DFT results

delafossite copper(I) aluminate (R$\bar{3}$m, #166) was studied in SevenNet-l3i5 (machine-learned potential) (remark: doubtful: the cell is unstable against strain in DFT), where its elastic stiffness coefficient c$_{11}$ equals 351.1 GPa, its elastic stiffness coefficient c$_{12}$ equals 121.1 GPa, its elastic stiffness coefficient c$_{13}$ equals 83.12 GPa, its elastic stiffness coefficient c$_{33}$ equals 231.1 GPa and its elastic stiffness coefficient c$_{44}$ equals -70.79 GPa.

La$_3$Ni$_8$B$_6$ (Fmmm, #69) was studied in PBE, where its heat of formation equals -0.3 eV per atom.

BaSrOS (P4/mmm, #123) was studied in LDA, where its heat of formation equals -2.4 eV per atom.

Within MACE-MPA-0 (machine-learned potential), BaCaPb2O6 (P4/mmm) is found to have a heat of formation of -1.7 eV per atom.

ordered CaZr$_{0.5}$Ti$_{0.5}$O$_3$ (P4/mmm, #123) was studied in r2SCAN (remark: doubtful), where its m$_e$* equals 0.72 mₑ.

K$_4$ZnPAs (R3m, #160) was studied in PBE, where its calculated direct band gap equals 0.942 eV.

Within HSE06@PBE, Al2PAs (P-4m2) (+2.4% biaxial strain in the (001) plane) is found to have a calculated band-gap energy of 1.9 eV.

Within PBE+D3(BJ), 1T-hafnium(IV) selenide (remark: without LO-TO splitting) is found to have a highest-frequency Γ mode without LO–TO splitting of 218 cm^-1.

WMoS2Se2 (Cm) (+0.75% biaxial strain in the (100) plane) was studied in PBE+D3(BJ) (remark: doubtful), where its m$_e$* equals 0.63 mₑ.

VMnN (I$\bar{4}$m2, #119) was studied in MACE-MPA-0 (machine-learned potential), where its B$_0$ equals 92 GPa.

Within PBEsol, ordered Ta$_{0.25}$Nb$_{0.75}$ (Fm$\bar{3}$m, #225) (+2% (001) biaxial strain, out-of-plane dimension fixed) is found to have a mean nearest-neighbour distance of 2.872 Å, a shortest Nb–neighbor distance in the first coordination shell of 2.872 Å and a largest Nb–ligand distance in the first coordination shell of 2.872 Å.

Within PBE, lanthanum iron oxide (LaFeO$_3$) (Pm$\bar{3}$m, #221) is found to have a DOS near E$_F$ (about ±0.2 eV) of 0.485 states/eV per atom, an electron spin polarization in an energy window around E$_F$ of -64.12 % and a max. atomic spin moment m$_s$ of 2.364 Bohr magnetons. In the lab, LaFeO3 (Pnma) shows an ordered moment of 4.4 μB (for Fe, at 110 K, by neutron diffraction, on a polycrystal).

Within PBEsol, CdS (P63mc) (on the lattice of CdSe) is found to have an elastic Debye temperature θ$_D$ of 231.8 K. Experiment gives unstrained CdS (P63mc) a Debye temperature of 216 K (calorimetric, low-temperature limit, T = 0; Mn impurity present).

ordered InSe$_{0.5}$S$_{0.5}$ (R3m, #160) was studied in LDA, where its B$_0$ equals 38 GPa.

Within PBE, MgZn$_5$S$_6$ (P3m1, #156) is found to have a calculated direct band gap of 2.348 eV.

Within r²SCAN+D3(BJ), AlPS4 (I222) (+2.4% biaxial strain in the (001) plane, other dimensions held) is found to have a lowest Γ-point phonon frequency excluding acoustic modes (imaginary reported as negative) of 66.89 cm^-1.

Fe$_3$Co$_{10}$Mn (P3m1, #156) was studied in PBEsol, where its net magnetic moment μ equals 1.4 μ_B/atom.

MoCo$_2$Al (Fm$\bar{3}$m, #225) was studied in SevenNet-l3i5 (machine-learned potential), where its atomic volume equals 13 Å³ per atom.

Within PBE+D3, ordered AlAs$_{0.5}$Sb$_{0.5}$ (R3m, #160) (-0.8% equibiaxial strain in (0001)) is found to have a hole effective mass m$_h$* harmonically averaged over directions of 0.185 mₑ and a mean in-plane stress (negative in compression) of -1.055 GPa.

Ga$_2$In$_3$AlN$_6$ (Amm2, #38) was studied in PET-MAD-S 1.6 (machine-learned potential), where its lowest Γ-point phonon frequency excluding acoustic modes (imaginary reported as negative) equals -215.0 cm^-1.

TiVCo2Si2 (P21/m) (-1% biaxial strain in the (001) plane) was studied in LDA (remark: doubtful: the average over energy may be far from the value at the Fermi level itself, and can even change the other way), where its DOS near E$_F$ (about ±0.4 eV) equals 0.746 states/eV per atom.

CuIn2Te4 (I-4) was studied in PBE (remark: doubtful: it includes the strain energy of another functional's geometry), where its heat of formation equals -0.2 eV per atom.

indium monoantimonide (InSb) (Cmcm, #63) was studied in SevenNet-0 (machine-learned potential) (remark: doubtful), where its heat of formation equals 0.0 eV per atom. In experiments on InSb (F-43m), the formation enthalpy is -7.44 kcal/mol (298 K).

PtNiCu$_6$ (P4/mmm, #123) (+4.5% (001) biaxial strain, out-of-plane dimension fixed) was studied in PBE, where its mean nearest-neighbour distance equals 2.624 Å, its shortest Cu–neighbor distance in the first coordination shell equals 2.600 Å and its largest Cu–ligand distance in the first coordination shell equals 2.720 Å.